Calculations on aluminum chloride (AlCl3) (C2/m) with PBE0 yield a calculated direct band gap of 7.422 eV.
When Sb2S3 (Pnma) is measured, the smallest direct gap is 1.72 eV (single crystal, direct, optical absorption). With PBE0, we obtain for Sb2S3 (R-3m) a calculated direct band gap of 1.103 eV.
Calculations on Be2MgP2 (P-3m1) with r2SCAN yield a calculated direct band gap of 3.216 eV.
Calculations on Ga3InTe4 (P3m1) with PBE+D3(BJ) yield a calculated direct band gap of 0.283 eV.
Calculations on RbCSeF3 (P21/c) with PBE+D3(BJ) yield a calculated direct band gap of 3.739 eV.
Calculations on ZrGe3Si2N8 (C2) with HSE06@PBE yield a calculated direct band gap of 3.127 eV.
With PBE+D3, we obtain for ZnCd5S6 (P3m1) (+1% biaxial strain in the (0001) plane) a calculated direct band gap of 1.259 eV.
Calculations on Sn2S3Se (P3m1) (-3.6% biaxial strain in the (0001) plane) with LDA (remark: doubtful: the gap is so narrow that the bands may be crossed or inverted) yield a calculated direct band gap of 0.811 eV.
With r2SCAN, we obtain for SnTiSr2O6 (P4/mmm) (at 4 GPa) a calculated direct band gap of 3.515 eV.
When MgGeN2 (Pna21) is measured, the band gap is 4.28 eV (film, optical transmittance). With GW (G0W0@PBE), we obtain for MgGeN2 (R3m) a calculated direct band gap of 1.218 eV.
Calculations on SnGeO4 (Pnc2) (-1.5% biaxial strain in the (001) plane) with PBE0@PBE yield a calculated direct band gap of 4.151 eV.
Calculations on zinc metasilicate (ZnSiO3) (Cm) (+2% biaxial strain in the (001) plane, other dimensions held) with PBEsol yield a calculated direct band gap of 0.947 eV.
Calculations on a freestanding sheet of indium monoselenide (InSe) with HSE06@PBE yield a calculated direct band gap of 2.168 eV.
With AM05, we obtain for InKRb2F6 (Fm-3m) a calculated direct band gap of 5.631 eV.
Calculations on a freestanding sheet of ZnMgCl4 with SCAN yield a calculated direct band gap of 5.212 eV.
With r2SCAN, we obtain for RbGeI3 (Pm-3m) a calculated direct band gap of 0.566 eV.
Calculations on K3S2O (P3) with PBE0@PBE yield a calculated direct band gap of 3.599 eV.
With HSE06, we obtain for a freestanding sheet of GeSb2Se2Te2 a calculated direct band gap of 1.055 eV.
Experimentally, unstrained SiC (3C, F-43m) has a smallest direct gap of 6.0 eV (298 K). Calculations on 3C-silicon carbide (F-43m) (+1% biaxial strain in the (001) plane, other dimensions held) with HSE06@PBE yield a calculated direct band gap of 5.704 eV.
Calculations on a freestanding sheet of WSSe (-1.5% biaxial strain in its plane) with PBE0@PBE yield a calculated direct band gap of 3.285 eV.
Calculations on Pb2HfSnO6 (I4mm) with PBE yield a calculated direct band gap of 2.707 eV.
With GW (G0W0@PBE), we obtain for Hf2SnSiO8 (I-4m2) (+3% biaxial strain in the (001) plane) a calculated direct band gap of 5.018 eV.
With HSE03, we obtain for AlInSc3N5 (R3m) a calculated direct band gap of 2.685 eV.
Calculations on Al3P2As (P3m1) (+0.75% uniaxial strain along [1-100]) with PBE0@PBE yield a calculated direct band gap of 3.162 eV.
With SCAN, we obtain for VSbO5 (Amm2) (+2.25% shear strain between [001] and [010]) a calculated direct band gap of 1.492 eV.
Calculations on LaAlTa2S8 (Cm) (-3% biaxial strain in the (001) plane, other dimensions held) with HSE06@PBE yield a calculated direct band gap of 1.863 eV.
Calculations on a freestanding sheet of BaSiCS with WC (remark: doubtful: the gap is so narrow that the bands may be crossed or inverted) yield a calculated direct band gap of 0.363 eV.
Calculations on Zr2BiLiO6 (Pmm2) with HSE06@PBE yield a calculated direct band gap of 4.172 eV.
With HSE06@PBE, we obtain for GeSiC2 (P-4m2) (-2.25% biaxial strain in the (001) plane) a calculated direct band gap of 2.786 eV.
Calculations on Al5P4As (Imm2) (-3% uniaxial strain along [100], other dimensions held) with HSE06@PBE yield a calculated direct band gap of 1.866 eV.
With HSE06, we obtain for Al2PAs (C2) a calculated direct band gap of 2.185 eV.
Calculations on HgCs2S2 (Pbam) with PBEsol yield a calculated direct band gap of 2.275 eV.